Simulation summary

crystal	symmetry	system	functional	remark	calculated energy band gap [eV]	lab value
H-phase AlTi<sub>2</sub>N	-	+2% uniaxial strain along [1-100], other dimensions held	HSE06	-	0.00	unstrained AlTi2N (MAX phase, P63/mmc): band gap = 0 eV (a metal, no gap)
monoclinic AgO3Se	No. 11	-	HSE06	-	2.37	-
ordered Cs<sub>0.5</sub>K<sub>0.5</sub>LiTe	P-3m1	-	HSE06	-	3.31	-
ordered In<sub>0.2</sub>Al<sub>0.8</sub>As<sub>0.4</sub>Sb<sub>0.6</sub>	Cm	+2% uniaxial strain along [010], other dimensions held	LMBJ	-	1.36	-
NbSSe	P3m1	-	MS-B86bl	-	0.00	-
Ag<sub>3</sub>Zr<sub>2</sub>Ge	Pmm2	-	r2SCAN	-	0.00	-
Au<sub>3</sub>Ni<sub>2</sub>Ti<sub>3</sub>	P-62m	-	r2SCAN	-	0.00	-
AlAuPd<sub>2</sub>	P4/mmm	-	PBEsol	-	0.00	-
BeMgO<sub>2</sub>	Cm	-	HSE06	-	6.18	-
SnSc<sub>2</sub>Se<sub>4</sub>	Fd-3m	on the lattice of Sc2GeSe4	LDA	doubtful: the gap is so narrow that the bands may be crossed or inverted	0.13	-
ZrTi3N2S2	P3m1	-	HSE12s	-	0.00	-
GaB<sub>2</sub>N<sub>2</sub>P	I-4m2	-	PBEsol	-	0.77	-
Sr<sub>2</sub>KO<sub>6</sub>I	R-3	-	HSE06	-	4.69	-
TaCo3S4	P-43m	on the lattice of VCo3S4	LDA	-	0.00	-
RuB<sub>2</sub>	Pmmn	-	vdW-DF3-opt1	-	0.00	band gap = 0 eV (a metal, no gap)
rhombohedral GdOF	-	-	mTASK	-	6.43	-
Ir<sub>6</sub>WZr	P4/mmm	on the lattice of TaWIr6	r2SCAN+rVV10	-	0.00	-
ordered KNa<sub>0.5</sub>Li<sub>0.5</sub>S<sub>0.5</sub>Se<sub>0.5</sub>	Pmm2	-	HSE12s	-	3.50	-
MgZnSi2Sb2P2	C2	-	PBEsol	-	0.32	-
PdPt<sub>6</sub>Mg	Fm-3m	-	r2SCAN	-	0.00	-
NbWS<sub>2</sub>Se<sub>2</sub>	Cm	-	HSE06	-	0.00	-
Cu<sub>4</sub>Mo	I4/mmm	-	HSE06	-	0.00	-
BTe	P-3m1	-	r2SCAN+rVV10	-	1.75	-
ordered Cs<sub>0.25</sub>K<sub>0.25</sub>Rb<sub>0.5</sub>MgBi	I4mm	-	PBEsol	-	0.42	-
SiSO	I2<sub>1</sub>2<sub>1</sub>2<sub>1</sub>	-	LDA	-	3.11	-
ordered CsBr<sub>0.75</sub>I<sub>0.25</sub>	Cmmm	-	DD-PBE0	-	6.78	-
Sn<sub>2</sub>Ni<sub>3</sub>Ag<sub>2</sub>	R-3m	-	HISS+SOC	-	0.00	-
pyrargyrite (Ag<sub>3</sub>SbS<sub>3</sub>)	-	-	r2SCAN	-	1.12	band gap = 1.77 eV (single crystal, thermal gap from intrinsic conductivity, conductivity vs temperature)
GaZr<sub>2</sub>P	R-3m	-	LDA	-	0.00	-
Ag<sub>4</sub>Ru	R-3m	on the lattice of RuPt4	HISS	-	0.00	-
InScY<sub>2</sub>O	P4/mmm	-	HSEsol	-	0.00	-
K<sub>2</sub>RbCl<sub>3</sub>	P-3m1	-	r2SCANh	-	6.32	-